First-principles data

Ga₃Al₂P₄Sb (112̄0) in R3m, No. 160, 5.9 Å thick film; HISS; computed energy gap: 0.9 eV
Sr5Ta3SbO15 in P3m1; HSE06 hybrid DFT; computed energy gap: 4.2 eV
TaAlN2 in P3m1, (11-20) surface, 4.7 Å film; AM05; computed energy gap: 0.0 eV
SrRuOsO₆ (112̄0) in P312, No. 149, 10.5 Å thick film; HSE06 hybrid DFT (remark: doubtful); computed energy gap: 1.5 eV
scandium(III) telluride (010) in P2₁/m, No. 11, 8.1 Å thick film; r2SCAN meta-GGA; computed energy gap: 1.3 eV
ZrCu₃ (0001) in P6₃/mmc, No. 194, 6.3 Å thick film; HISS; computed energy gap: 0.0 eV
Sc₂PBi (112̄0) in R3m, No. 160, 5.6 Å thick film; HSE06 hybrid DFT; computed energy gap: 0.0 eV
Ti3Ga in Pm-3m, (111) surface, 13.7 Å film; HISS; computed energy gap: 0.0 eV
Co5InAl4 in P4/mmm; r2SCAN meta-GGA; computed energy gap: 0.0 eV
Sc3Cu2Al in P4/mmm, (101) surface, 12.3 Å film; r2SCAN meta-GGA; computed energy gap: 0.0 eV
CsRbTlCl₅ in Imm2, No. 44; HSE06 hybrid DFT; computed energy gap: 3.6 eV
Sc3P2 in Pnma; r²SCAN+D3(BJ)-ATM; computed energy gap: 0.0 eV
SnSSe (110) in F4̄3m, No. 216, 9.4 Å thick film; r2SCAN meta-GGA; computed energy gap: 0.7 eV [observed: SnSSe (alloy, P-3m1): band gap = 1.59 eV (nanostructure, diffuse reflectance)]
RhPt5 in Cmmm, (100) surface, 7.8 Å film; HSE12; computed energy gap: 0.0 eV
manganese aluminum (101) in P4/mmm, No. 123, 6.4 Å thick film; HISS; computed energy gap: 0.0 eV
Cs₂NiPo₂ in Immm, No. 71; HISS; computed energy gap: 1.4 eV